Q: What does RPBE give for NaNO2 (Imm2) (remark: without LO-TO splitting)?
A: The highest optical phonon frequency at Γ is 1295 cm⁻¹.
Experimentally, it has a highest zone-centre phonon of 1320 cm⁻¹ (ferroelectric, 298 K, nu1 internal mode, A1; only TO frequencies listed).

Task: estimate the HSEsol result for layered VLiO2.
Answer: cell parameter a 2.885 angstrom and c 14.403 angstrom
Experiment gives it a = 2.83, c = 14.87 Å (O3).

Q: What does MS2 give for K2Mn(SO4)2·2H2O (P-1)?
A: The cell parameter a is 6.565 angstrom, the lattice parameter b is 7.364 angstrom, the c is 10.722 angstrom, the unit cell angle ∠(b, c) is 72.60 deg, the β is 73.67 deg and the angle between the a and b axes is 69.56 deg.

Q: What does SCAN give for Tl4PbTe3 (thallium lead telluride) (I4/mcm)?
A: The volume is 33 A^3/atom.
Experiment gives Tl4PbTe3 (I4/mcm) a volume of 31.96 Å³/atom (diffraction).

Task: estimate the optB86b-vdW result for CdCl2-type NiI2 (R-3m).
Answer: cell parameter a 3.920 angstrom and c 19.027 angstrom
In the lab, NiI2 (R-3m) shows a = 3.91, c = 19.67 Å (C19).

Task: estimate the vdW-DF3-opt2 result for Eu2O2(SO4) (europium oxysulfate) (C2/c).
Answer: spin moment per Eu atom 6.03 Bohr magnetons and spin moment per O atom 0.25 Bohr magnetons

Task: estimate the HSE06, corrected for spin-orbit coupling result for 1:2 ordered perovskite barium magnesium tantalate.
Answer: theoretical band-gap energy 4.9 eV

Q: What does DD-r2SCANH with spin-orbit coupling give for cubic yttrium oxide (on the r2SCAN structure)?
A: The theoretical smallest direct band-gap energy Eg,dir is 6.84 eV.
As measured, Y2O3 (Ia-3) has a band gap of 5.5 eV.